Calculated properties

formula	space group	theory	remark	result	expt.
triclinic FeGeH6O6	P1	B3LYP	-	aggregate shear modulus 46.5 GPa; E (polycrystalline average) 115 GPa; polycrystalline Poisson's ratio ν 0.237	-
spinel CdCr2Se4	Fd-3m	BLYP	-	aggregate shear modulus 25.6 GPa; E (polycrystalline average) 66.9 GPa; polycrystalline Poisson's ratio ν 0.305; C11 81.1 GPa; C12 45.4 GPa; C13 45.4 GPa	-
TmPO4	I41/amd	r2SCAN+D4	-	aggregate shear modulus 77.2 GPa; E (polycrystalline average) 201 GPa; polycrystalline Poisson's ratio ν 0.301; C11 320 GPa; C12 34.9 GPa; C13 108 GPa	Young's modulus = 162 GPa (polycrystal, 98% dense), Poisson's ratio = 0.303 (polycrystal, 98% dense)
gray As	-	r2SCAN0	it relaxed far from the starting structure	aggregate shear modulus 14.8 GPa; E (polycrystalline average) 36.1 GPa; polycrystalline Poisson's ratio ν 0.218; C11 125 GPa; C12 20.7 GPa; C13 5.4 GPa	Young's modulus = 75.8 GPa, C11 = 130.2 GPa (single crystal, ultrasonic pulse echo), C12 = 19.7 GPa (α-As), C13 = 64.3 GPa (trigonal, single crystal, 298 K)
monoclinic NbSe3	P2_1/m	optB88-vdW	-	aggregate shear modulus 23.7 GPa; E (polycrystalline average) 60.0 GPa; polycrystalline Poisson's ratio ν 0.268; C11 52.0 GPa; C12 18.3 GPa; C13 27.2 GPa	Young's modulus = 250 GPa (298 K, along chain axis, vibrating reed)
Yb2Ti2O7	Fd-3m	HSE06+D3	-	aggregate shear modulus 120 GPa; E (polycrystalline average) 305 GPa; polycrystalline Poisson's ratio ν 0.270; C11 396 GPa; C12 133 GPa; C13 133 GPa	-
hexagonal WC	P-6m2	HSE06+D3	-	aggregate shear modulus 339 GPa; E (polycrystalline average) 812 GPa; polycrystalline Poisson's ratio ν 0.199; C11 825 GPa; C12 272 GPa; C13 186 GPa	shear modulus = 270 GPa (ceramic, typical value), Young's modulus = 696 GPa (simple hexagonal), Poisson's ratio = 0.22 (298 K), C11 = 720 GPa (single crystal, ultrasonic pulse-echo), C12 = 254 GPa (single crystal, ultrasonic pulse-echo), C13 = 267 GPa (single crystal)
rock-salt CaSe	-	PBE	-	aggregate shear modulus 32.4 GPa; E (polycrystalline average) 79.3 GPa; polycrystalline Poisson's ratio ν 0.224; C11 105 GPa; C12 19.5 GPa; C13 19.5 GPa	-
zinc-blende AlAs	F-43m	OFR2	-	aggregate shear modulus 42.2 GPa; E (polycrystalline average) 107 GPa; polycrystalline Poisson's ratio ν 0.264; C11 114 GPa; C12 56.2 GPa; C13 56.2 GPa	shear modulus = 42.4 GPa, Young's modulus = 116 GPa, Poisson's ratio = 0.27, C11 = 119.9 GPa (zincblende), C12 = 57 GPa (zincblende, 298 K)
monoclinic AgAuTe4	P2/c	revPBE	-	aggregate shear modulus 13.3 GPa; E (polycrystalline average) 32.7 GPa; polycrystalline Poisson's ratio ν 0.223; C11 44.8 GPa; C12 12.6 GPa; C13 15.0 GPa	-
rock-salt EuSe	Fm-3m	vdW-DF2	-	aggregate shear modulus 28.7 GPa; E (polycrystalline average) 69.7 GPa; polycrystalline Poisson's ratio ν 0.213; C11 99.2 GPa; C12 11.1 GPa; C13 11.1 GPa	C11 = 116 GPa (cubic, 77 K), C12 = 12 GPa (cubic, 77 K)
CoP3 skutterudite	-	r2SCANh	-	aggregate shear modulus 136 GPa; E (polycrystalline average) 319 GPa; polycrystalline Poisson's ratio ν 0.169; C11 354 GPa; C12 63.8 GPa; C13 63.8 GPa	-